Formula	Symmetry	Case	experiment	Method	Remark	Result
Nb-Os compound Nb11Os	Immm	-	-	GFN1-xTB (tight binding)	-	lowest optical phonon at the zone centre (negative if imaginary) 76.73 cm⁻¹
CdZn4Se4Te	R3m	+1.6% biaxial strain in the (11-20) plane, other dimensions held	-	Stillinger-Weber (force field)	without LO-TO splitting	highest zone-center phonon frequency 317 cm⁻¹
Mg-Nb-Rh compound MgNb2Rh3	P4/mmm	-	-	PET-OMat-S (machine-learned potential)	-	bulk modulus 158 GPa
Ba-Cu-In-Sn compound BaCu2InSn	I-4m2	-	-	GGA-PBEsol	-	resistivity at 300 K 21.3 μΩ cm
strontium yttrium copper selenide (SrYCuSe3)	Cmcm	in the unit cell of BaYCuSe3	-	vdW-DF-cx	-	computed band gap 1.19 eV
rubidium palladium fluoride (Rb2PdF5)	P4/mmm	at p = 5 GPa	-	HSE06 hybrid DFT	-	computed band gap 0.00 eV
Ca3NF3	Pm-3m	-	-	HSE06 hybrid DFT	-	computed band gap 3.26 eV
HfGe3Zr4N2	Fmmm	-	-	DFT-LDA	doubtful: it includes the strain energy of another functional's geometry	formation energy -0.61 eV per atom
NbPt3S8	P-3m1	-	-	DFT-LDA	doubtful: it relaxed to a cell whose proportions differ from the given one's by over 8%	lowest optical phonon at the zone centre (negative if imaginary) -133.5 cm⁻¹
HfPdCuGa2	I-4m2	on the lattice of HfPdCuSi2	-	HSE12s+SOC	-	density of states within about 0.2 eV of the Fermi level 0.475 states/eV per atom
Sr4Se2BrCl3	Cm	-	-	GGA-PBEsol	without LO-TO splitting	highest zone-center phonon frequency 193 cm⁻¹
TiAu5	Cmmm	-	-	r2SCAN meta-GGA	-	lowest optical phonon at the zone centre (negative if imaginary) 50.65 cm⁻¹
Ta-Nb-W compound TaNbW2	Fm-3m	-	-	HSE06 hybrid DFT	-	density of states within about 0.2 eV of the Fermi level 0.670 states/eV per atom; mean Fermi velocity 7.206 10⁵ m/s
lithium strontium iodide (Li2SrI4)	C2/m	in the unit cell of Li2CaI4	-	r2SCAN meta-GGA	-	computed smallest direct gap 4.575 eV
Sr-Pd-Zn-Al compound SrPdZnAl2	I4mm	-	-	HSE06 hybrid DFT	-	density of states within about 0.2 eV of the Fermi level 0.432 states/eV per atom; shear modulus (Hill average) 30.68 GPa; Young's modulus (Hill average) 79.34 GPa; elastic constant C11 102.6 GPa; elastic constant C12 32.43 GPa; elastic constant C13 52.06 GPa
PtSe2Cl6	P-1	-	-	HSE06+D3(BJ)	-	formation energy -0.46 eV per atom
Ni-Cu-In compound NiCu3In2	P-3m1	+1.2% biaxial strain parallel to (10-10)	-	GGA-PBEsol	-	lowest optical phonon at the zone centre (negative if imaginary) 76.21 cm⁻¹
magnesium lanthanum zinc phosphide (Mg2LaZnP3)	P63/mmc	-	-	CAM-B3LYP	-	computed smallest direct gap 4.817 eV
LiAgIn2S4	I-4	-	-	r2SCAN meta-GGA	without LO-TO splitting	highest zone-center phonon frequency 351 cm⁻¹
Ti	P6/mmm	-2.4% uniaxial strain along [1-100]	-	SG4	-	mean Fermi velocity 2.317 10⁵ m/s; energy relative to the unstrained cell 5.608 meV/atom; uniaxial stress, positive in tension -3.991 GPa
W-Ru-Co-Ni compound WRuCoNi	Pmmm	+1% biaxial strain parallel to (001)	-	rev-vdW-DF2	-	computed band gap 0.00 eV
WC-type MoP	-	-1% biaxial strain parallel to (11-20)	unstrained MoP (P-6m2): volume = 14.35 Å³/atom (diffraction)	r2SCAN meta-GGA	-	volume 14.2 Å³ per atom
C54 TiSi2	-	-	-	r2SCAN meta-GGA	-	lowest optical phonon at the zone centre (negative if imaginary) 196.1 cm⁻¹
Bi2BaS2O4	C2	-	-	GW (G0W0 from HSE06)	-	computed band gap 2.53 eV
Cd4S3Te	Cm	-	-	r2SCAN+rVV10	doubtful	hole mass (harmonic mean over directions) 0.341 m_e
magnesium mercury zinc sulfide (Mg2Hg2ZnS5)	R3m	-0.75% biaxial strain parallel to (11-20)	-	MACE-MPA-0 (machine-learned potential)	-	volume 24.0 Å³ per atom
Ti-Nb-Ga-Al compound TiNbGaAl	Pmmm	+1% biaxial strain parallel to (100)	-	r2SCAN meta-GGA	-	density of states within about 0.2 eV of the Fermi level 0.521 states/eV per atom; mean Fermi velocity 5.104 10⁵ m/s; energy relative to the unstrained cell 1.196 meV/atom; mean in-plane stress, positive in tension 1.004 GPa
rubidium nitride (RbN3)	I4/mcm	in the unit cell of KN3	-	r2SCAN meta-GGA	-	mean distance to the nearest neighbour 1.618 Å; mean distance from the Rb site to its 8 nearest neighbours 2.948 Å
Zr-Ti-Au-Al compound ZrTi3Au4Al4	C2/m	-	-	r2SCAN meta-GGA	-	density of states within about 0.4 eV of the Fermi level 0.740 states/eV per atom; highest zone-centre vibration of the computed cell 339.6 cm⁻¹
Al2In3AsSb4	R3m	-1% biaxial strain parallel to (0001)	-	BEEF-vdW	-	lowest optical phonon at the zone centre (negative if imaginary) 24.70 cm⁻¹
Sr2Ga3Al	P-6m2	-	-	r2SCAN+SOC	-	formation energy -0.54 eV per atom
In4AlAs2P3	Imm2	-	-	r2SCAN meta-GGA	-	hole mass (harmonic mean over directions) 0.173 m_e